With DFT-PBEsol, we obtain for the cesium palladium cadmium bromide Cs2PdCdBr6 (I4/mmm) an elastic modulus C13 of 7.31 GPa, an elastic modulus C33 of 31.20 GPa, an elastic modulus C44 of 5.05 GPa, a Poisson's ratio (Hill) of 0.292, a polycrystalline longitudinal elastic wave velocity vl of 2.454 km s⁻¹ and a shear sound speed (polycrystalline) of 1.331 km s⁻¹.

With optB88-vdW, we obtain for the iridium silicide IrSi (P63/mmc) a ΘD (elastic) of 333.9 K.

With MACE-MPA-0 (machine-learned potential), we obtain for MnRh5 intermetallic (Cmmm) a formation energy of -0.09 eV per atom.

Calculations on MnSn2 intermetallic (I4/mcm) (biaxial ε∥ = +2.4%, (110) plane) with optB88-vdW yield a net magnetization of 0.90 μB per atom.

With DFT-PBEsol, we obtain for PdPt4Ni3 intermetallic (I4/mmm) (ε_biax = +1.5% in the (110) plane, all other strains zero) a mean NN distance of 2.637 Å, a shortest Pd–neighbor distance in the first coordination shell of 2.694 Å and a maximum first-shell bond length around palladium of 2.739 Å.

Calculations on the rubidium sodium gold hydride Rb2NaAuH6 (I4/mmm) with DFT-r2SCAN yield a K0 of 14 GPa.

With DFT-r2SCAN, we obtain for Au5Al2 (C2/c) (on the lattice of Cd5Al2) a near-Fermi-level density of states (DOS, window half-width ≈ 0.4 eV) of 0.323 states/eV per atom.

Calculations on V2Hf2SiGe (I4mm) with PET-OMat-S (machine-learned potential) (remark: without LO-TO splitting) yield an ω_max(Γ) of 359 cm^-1.

Calculations on Pd2Au3AgIn3 intermetallic (P-62m) with r²SCAN+rVV10 (remark: doubtful) yield a near-Fermi-level density of states (DOS, window half-width ≈ 0.2 eV) of 0.320 states/eV per atom.

Calculations on the zirconium titanium nickel silicide ZrTiNi2Si2 (P-4m2) with WC (remark: doubtful: it includes the strain energy of another functional's geometry) yield a formation energy of -0.81 eV per atom.

With PET-OMat-S (machine-learned potential), we obtain for ordered Mg0.25Zn0.75O (Pm) (uniaxially strained by -1.5% along [001]) a volume of 12.3 Å³ per atom.

With SevenNet-0 (machine-learned potential), we obtain for PtIrNi intermetallic (P3m1) a G_VRH of 66.08 GPa, a Hill-averaged Young's modulus of 183.0 GPa, an elastic modulus C11 of 398.1 GPa, an elastic modulus C12 of 249.6 GPa, an elastic modulus C13 of 180.4 GPa and an elastic modulus C33 of 371.5 GPa.

With DFT-HSE06, we obtain for Ba4MgO5 (I4/m) an electron band mass of 0.65 m_e.

Calculations on Na2O (Fd-3m) (+1% biaxial strain in the (111) plane) with PET-OMAD-S+D3(BJ) (machine-learned potential) yield a volume of 40.4 Å³ per atom. In the lab, unstrained Na2O (Fm-3m) shows a volume of 14.25 Å³/atom (diffraction).

With DFT-PBEsol, we obtain for FeGa3 (P42/mnm) a calculated E_gap of 0.37 eV.

Calculations on Ni3Co4Ga intermetallic (P4/mmm) with PET-OMat-S (machine-learned potential) yield an elastic modulus C44 of 109.3 GPa, a Poisson's ratio (Hill) of 0.323, a polycrystalline longitudinal elastic wave velocity vl of 5.513 km s⁻¹, a shear sound speed (polycrystalline) of 2.817 km s⁻¹ and a ΘD (elastic) of 419.8 K.